| Compound | Space group | System | Functional | Remark | Result | lab value |
|---|---|---|---|---|---|---|
| Cu$_7$V | Fm-3m, no. 225 | - | PBEsol | - | net magnetization 0.35 μB per atom | - |
| Sn$_7$S$_2$Se$_2$Te$_3$ | R-3m, no. 166 | - | r2SCAN | - | formation energy -0.33 eV atom⁻¹ | - |
| LaHTeSe | Pm, no. 6 | - | PET-MAD-S 1.6+D3(BJ) (machine-learned potential) | - | bulk modulus 40 GPa | - |
| Zn$_2$CdS$_2$Te | Imm2, no. 44 | - | PBEsol | - | hole effective mass (harmonic mean over directions) 0.497 m_0; arithmetic mean of the Voigt and Reuss shear moduli 22.99 GPa; Young's modulus (Voigt–Reuss–Hill average) 61.38 GPa; Voigt-Reuss-Hill Poisson ratio ν$_{VRH}$ 0.335; longitudinal acoustic velocity (polycrystalline average) 4.263 km s⁻¹ | - |
| LaSeO$_3$Cl | P2$_1$/m, no. 11 | - | LDA | doubtful | hole effective mass (harmonic mean over directions) 2.720 m_0 | - |
| CdPdPt | C2/m, no. 12 | on the lattice of PtPdIn | PET-OMat-S (machine-learned potential) | - | lowest optical phonon frequency at Γ (imaginary shown as negative) 77.16 cm⁻¹ | - |
| InGa5P5As | P3m1 | - | r2SCAN | - | effective mass of electrons 0.20 m_0 | - |
| Mg2Ge2AsP3 | C2 | - | r2SCAN | - | atomic volume 22.7 Å^3/atom | - |
| Ti$_2$PbMgO$_6$ | Pmm2, no. 25 | - | HSE06+BSE | - | binding energy of the lowest zero-momentum exciton 0.654 eV; E$_X$ (lowest bright state) 3.894 eV; n at 589 nm including e–h interaction 2.291 | - |
| L12 TiCo3 | Pm-3m | -2.4% biaxial strain in the (111) plane | r2SCAN | doubtful | net magnetization 0.69 μB per atom | - |
| Bi$_4$Sc$_6$SeS | C2/m, no. 12 | - | r2SCAN | - | DOS near E$_F$ (about ±0.4 eV) 0.440 states/eV per atom; highest Gamma-point phonon wavenumber of the calculated cell 256.4 cm⁻¹; mixing energy relative to Sc$_3$Bi$_2$Se and Sc$_3$Bi$_2$S in the Immm structure 0.492 meV per atom | - |
| Al$_2$Ga$_2$NSb$_3$ | R3m, no. 160 | - | HSE06 | - | atomic volume 24.5 Å^3/atom | - |
| IrMoZrTi | F-43m, no. 216 | on the lattice of TiTaMoIr | PBEsol | - | electron-phonon coupling constant λ 0.712; electron mean free path at 300 K 5.085 nm | - |
| GeF$_4$ | I-43m, no. 217 | - | rVV10 | - | atomic volume 15.5 Å^3/atom | volume 16.50 Å³/atom (diffraction) |
| Li2CdCl2Br2 | Cmmm | - | MS1 | - | atomic volume 23.2 Å^3/atom | - |
| Mg$_4$GeTe$_3$S$_2$ | Cm, no. 8 | on the lattice of Mg4GeSe3S2 | r2SCAN | - | mean nearest-neighbour (NN) spacing 2.578 angstrom; ⟨d$_{NN}$⟩ (Te site, 6-fold coordination) 2.780 angstrom | - |
| HgAu$_2$Te$_2$ | Pmmn, no. 59 | - | r2SCAN | - | formation energy 0.01 eV atom⁻¹ | - |
| ordered In$_{0.8}$Al$_{0.2}$N | Imm2, no. 44 | +1.2% uniaxial strain along [010] | PBEsol | - | lowest optical phonon frequency at Γ (imaginary shown as negative) 79.81 cm⁻¹ | - |
| Al$_3$InP$_2$SbAs | Amm2, no. 38 | - | PBEsol | - | longitudinal acoustic velocity (polycrystalline average) 5.355 km s⁻¹; shear sound speed (polycrystalline) 2.938 km s⁻¹; Debye temperature Θ$_D$ from the average sound velocity 337.0 K | - |
| Li$_2$KPS$_4$ | I-42m, no. 121 | - | r2SCAN+D4 | doubtful: it includes the strain energy of another functional's geometry | formation energy -1.19 eV atom⁻¹ | - |
| Zn$_3$CdS$_3$Se | R3m, no. 160 | - | SOGGA | - | hole effective mass (harmonic mean over directions) 0.305 m_0 | - |
| Rh | R-3m, no. 166 | - | GFN1-xTB (tight binding) | - | atomic volume 14.3 Å^3/atom | Rh (Fm-3m): volume 13.75 Å³/atom (diffraction) |
| HfLa$_2$MgO$_6$ | R3, no. 146 | - | PBEsol | - | effective mass of electrons 2.48 m_0 | - |
| Ir$_2$CaAs$_2$ | I4/mmm, no. 139 | - | MS2 | doubtful: it includes the strain energy of another functional's geometry | formation energy -0.52 eV atom⁻¹ | - |
| Zr$_3$S$_2$Se$_4$ | P-3m1, no. 164 | on the lattice of Pt3S2Se4 | rVV10 | without LO-TO splitting | maximum zone-center phonon frequency (no LO-TO splitting) 334 cm⁻¹ | - |
| GaTaHf | Ima2, no. 46 | - | r2SCAN-L | - | atomic volume 18.0 Å^3/atom | - |
| Co$_2$NiGeSi$_2$ | P4mm, no. 99 | on the lattice of RuCo2GeSi2 | PBEsol | without LO-TO splitting | maximum zone-center phonon frequency (no LO-TO splitting) 348 cm⁻¹ | - |
| VTiZr$_4$Hf$_2$N$_4$ | Imm2, no. 44 | - | MACE-MPA-0 (machine-learned potential) | - | formation energy -1.18 eV atom⁻¹ | - |
| NiCu2Pt | P4/mmm | - | r2SCAN | - | formation energy -0.07 eV atom⁻¹ | - |
| OsCs$_2$O$_2$F$_4$ | C2/m, no. 12 | +2.4% uniaxial strain along [001] | OFR2 | - | atomic volume 18.3 Å^3/atom | - |
| Sc3Sb2 | R-3m | on the lattice of Sc3Bi2 | PBEsol | without LO-TO splitting | maximum zone-center phonon frequency (no LO-TO splitting) 269 cm⁻¹ | - |
| V$_2$HfO | Cmmm, no. 65 | - | r2SCAN | - | DOS near E$_F$ (about ±0.2 eV) 0.694 states/eV per atom; average electron speed at the Fermi level 2.870 10⁵ m/s; spin polarization near the Fermi level 11.07 %; largest on-site spin moment 0.510 μB | - |